Within r2SCAN, MoPbV2 [Ama2] is found to have a calculated energy gap of 0.0 eV.

Within r2SCAN+rVV10, Al5CoNbTi3 [P4mm] (under uniaxial strain of -3% in the [001] direction) is found to have an average DOS within approximately ±0.2 eV of the Fermi level of 0.739 states/eV per atom.

C2H6N4Se2 [P21/c] (under 3 GPa) was studied in r2SCAN+D3(BJ), where its effective mass of electrons equals 2.24 mₑ.

Within r2SCAN, bismuth monophosphide [R3m] (under 0.5 GPa) is found to have an enthalpy difference with respect to the C2/m structure of -7.09 meV per atom.

Nb3Ru [Pm-3n] (under uniaxial strain of +0.5% in the [111] direction) was studied in HSE06, where its calculated energy gap equals 0.0 eV.

Within HSE06, LaNa2Te4Y [P2/m] is found to have a calculated min. direct gap of 1.975 eV and a directional harmonic mean hole mass ⟨1/mh*⟩⁻¹ of 0.393 mₑ.

Within PBEsol, Hf2Nb2B3 [C2/m] (+2% biaxial strain in the (001) plane, other dimensions held) is found to have an average DOS within approximately ±0.2 eV of the Fermi level of 0.480 states/eV per atom, a strain energy of 13.04 meV per atom and a mean biaxial stress (tension positive) of 7.422 GPa.

Within PBEsol, Al4As3BSb2 [Cm] is found to have an average volume per atom of 23 Å³/atom.

AlGa2Hf [P4/mmm] was studied in MACE-MPA-0 (machine-learned potential), where its polycrystalline shear modulus in the Voigt-Reuss-Hill approximation equals 46.98 GPa, its E_VRH equals 123.4 GPa, its stiffness matrix element C11 equals 159.3 GPa, its stiffness matrix element C12 equals 78.15 GPa, its stiffness matrix element C13 equals 87.21 GPa and its stiffness matrix element C33 equals 170.5 GPa.

Within r2SCAN, FeHf3Ir2 [P4/mmm] (remark: doubtful: the run may have ended in a false, metastable or unconverged electronic or spin state) is found to have a total magnetic moment per atom of 0.0 μB per atom.

AlCl6In [C2] was studied in EV93 (remark: doubtful), where its directional harmonic mean hole mass ⟨1/mh*⟩⁻¹ equals 2.684 mₑ.

CaNi4O8 [R-3m] was studied in r2SCAN, where its total magnetic moment per atom equals 0.2 μB per atom.

Within PBEsol, HgMgSe2 [Cmc21] is found to have a directional harmonic mean hole mass ⟨1/mh*⟩⁻¹ of 0.553 mₑ.

As measured, unstrained ErTiSi (P4/nmm) has a = 4.003 Å (powder X-ray diffraction). ErTiSi [P4/nmm] (+2.4% biaxial strain in the (110) plane) was studied in PBEsol, where its unit cell dimension a equals 4.009 angstrom, its c equals 7.708 angstrom, its density equals 6.524 g/cm^3, its average nearest-neighbour interatomic distance equals 2.753 angstrom, its smallest first-neighbour distance of silicon equals 2.677 angstrom and its maximum first-shell bond length around silicon equals 3.332 angstrom.

Cl6LiNaSn2 [R3] was studied in HSE06, where its calculated energy gap equals 4.0 eV.

As2TeZn [R3m] (under biaxial strain of +0.5% in the (0001) plane) was studied in LC-ωPBE, where its calculated energy gap equals 4.7 eV.